First-principles data

1. trigonal YInTeO6 (space group P-31c, No. 163): r2SCAN volume 13 Å³ per atom
2. monoclinic Sr2Ni2ZrS5 (strontium nickel zirconium sulfide) (space group C2/m, No. 12): r2SCAN volume 20 Å³ per atom
3. Mg4NiPd3 (space group R-3m): r2SCAN volume 15 Å³ per atom
4. orthorhombic La2PdSe3 (lanthanum palladium selenide) (space group Pnma, No. 62): r2SCAN+rVV10 volume 25 Å³ per atom
5. monoclinic Rb2Ag3Cl5 (rubidium silver chloride) (space group C2/m, No. 12): r2SCAN+rVV10 volume 26 Å³ per atom
6. CaRu4Sb12 skutterudite: r2SCAN volume 24 Å³ per atom
7. cubic MnNiAs (manganese nickel arsenide) (space group F-43m, No. 216): r2SCAN volume 15 Å³ per atom
8. orthorhombic ScAm2TaO7 (scandium americium tantalum oxide) (space group Imma, No. 74): r2SCAN volume 13 Å³ per atom
9. Nb3Bi (space group Pm-3n): r2SCAN volume 19 Å³ per atom
10. tetragonal Y4TiIr5 intermetallic (space group P4/mmm, No. 123): r2SCAN volume 19 Å³ per atom
11. trigonal TiOs3Be8 intermetallic (space group P3m1, No. 156): r2SCAN volume 10 Å³ per atom
12. orthorhombic Fe14NiIr intermetallic (space group Cmmm, No. 65): r2SCAN volume 12 Å³ per atom
13. monoclinic In2HfSe3 (indium hafnium selenide) (space group P21/m, No. 11): r2SCAN+rVV10 volume 27 Å³ per atom
14. Y7Sc (space group Fm-3m): r2SCAN volume 33 Å³ per atom
15. monoclinic Ni2VTeSe2 (space group P21/m, No. 11): r2SCAN+rVV10 volume 20 Å³ per atom
16. cubic Rb2TlRhCl6 (rubidium thallium rhodium chloride) (space group Fm-3m, No. 225): r2SCAN+rVV10 volume 29 Å³ per atom
17. Cu2In3 (space group P-3m1): r2SCAN volume 19 Å³ per atom
18. C14H17N3O4 (space group P-1): r2SCAN+rVV10 volume 9 Å³ per atom
19. monoclinic Ac2(CN2)Se2 (space group C2/m, No. 12): r2SCAN volume 24 Å³ per atom
20. hexagonal Ba3YPd2O9 (barium yttrium palladium oxide) (space group P63/mmc, No. 194): r2SCAN volume 15 Å³ per atom
21. triclinic Ag6AuSb (silver gold antimonide) (space group P-1, No. 2): r2SCAN volume 19 Å³ per atom
22. tetragonal Zr2PdBe2 intermetallic (space group P4/mbm, No. 127): r2SCAN volume 15 Å³ per atom
23. cubic TiPdCuAl intermetallic (space group F-43m, No. 216): r2SCAN volume 14 Å³ per atom
24. monoclinic CsMnTiBr6 (cesium manganese titanium bromide) (space group C2, No. 5): r2SCAN+U+rVV10 volume 36 Å³ per atom
25. tetragonal TbCo9Si4 (terbium cobalt silicide) (space group I4/mcm, No. 140): r2SCAN volume 12 Å³ per atom [observed: volume 12.43 Å³/atom (diffraction)]
26. Fr2PdAs2 (space group Cmcm): r2SCAN+rVV10 volume 35 Å³ per atom
27. ThTcBr (space group R-3m): r2SCAN+rVV10 volume 28 Å³ per atom
28. monoclinic Ag5AuSe4 (silver gold selenide) (space group C2/m, No. 12): r2SCAN volume 21 Å³ per atom
29. orthorhombic Pd5Ga2 intermetallic (space group Pnma, No. 62): r2SCAN volume 15 Å³ per atom [observed: volume 14.69 Å³/atom (diffraction)]
30. MgPd12Bi3 (space group P4/mmm): r2SCAN volume 17 Å³ per atom
31. tetragonal Sr2Pd4GeP3 (space group P-4m2, No. 115): r2SCAN volume 18 Å³ per atom
32. monoclinic Nb5S2 (niobium sulfide) (space group C2/c, No. 15): r2SCAN volume 16 Å³ per atom